DFT results

compound, symmetry, case, method, calculated bandgap energy [eV], measured
tetragonal Sb2Te3, "I41md, No. 109", fixed In2Te3 cell, M06-SX, 0.5, unstrained Sb2Te3 (R-3m): band gap 0.3 eV (300 K)
monoclinic Pb3STeSe, "C2/m, No. 12", (100) plane strained biaxially by +1.2%, HSE06, 0.8, -
trigonal NbHf2Se2Te4, "P3m1, No. 156", -, M11-L, 0.0, -
anatase TiO2, -, (001) plane strained biaxially by -2%, GW (G0W0 from PBE), 3.9, "unstrained TiO2 (anatase, I41/amd): band gap 3.2 eV (bulk)"
α-PbO2-type SnO2, -, (100) plane strained biaxially by -3%, HSE06, 3.3, "SnO2 (Pbcn): band gap 3.74 eV (film, optical transmission)"
hexagonal GaZnHf4N2, "P-6m2, No. 187", +2% uniaxial strain parallel to [11-20], PBEsol, 0.0, -
chalcopyrite AlAgS2, "I-42d, No. 122", -, LDA, 1.8, band gap 3.13 eV (chalcopyrite)
monoclinic ordered Sn0.75Si0.25SSe, "P2/m, No. 10", "+1.5% biaxial strain parallel to (100), zero out-of-plane strain", rev-vdW-DF2, 0.4, -
W6PtAl, Pm-3, -, BLYP, 0.0, -
tetragonal SnNiRu2, "P4/mmm, No. 123", -, HSE06, 0.0, -
tetragonal Al2Mg6Sr, "P4/mmm, No. 123", (001) plane strained biaxially by +1.5%, HSE06, 0.0, -
monoclinic C22H16N2, "P21/c, No. 14", P = 0.5 GPa, rVV10, 1.8, -
rhombohedral NaNCO, "R3m, No. 160", P = 4 GPa, HSE06@PBE, 6.0, -
cubic AlMn, "Pm-3m, No. 221", (001) plane strained biaxially by +2.4%, LDA, 0.0, -
kesterite SnZnCu2Se4, -, -, SCAN0, 1.5, "band gap 1.0 eV (kesterite, approximate value)"
trigonal InFe2, "P-3m1, No. 164", fixed Fe2Al cell, r²SCAN, 0.0, -
hexagonal Ga2Se3, "P61, No. 169", -, HSE06, 2.0, "Ga2Se3 (β, Cc): band gap 1.98 eV (300 K, electrical)"
rhombohedral ordered PbS0.25Te0.75, "R-3m, No. 166", (0001) plane strained biaxially by -1.5%, r²SCAN, 0.6, -
orthorhombic NiVSi, "Pnma, No. 62", -1.2% uniaxial strain parallel to [001], r²SCAN, 0.0, -
Ba6SnO8, Fm-3m, +1.5% biaxial strain in the (001) plane, HSE06, 2.8, -
SrMnSeO6, P312, -, ωB97X, 8.4, -
Hg3S2Se, R3m, -, HSE12s, 0.2, -
CdZn3Se4, P-4m2, -, r²SCAN, 1.6, "CdZn3Se4 (alloy, F-43m): band gap 2.46 eV (film, 15 K, photoluminescence)"
monoclinic ordered Ta0.5Nb0.5N, "Pc, No. 7", -, PBEsol, 0.5, -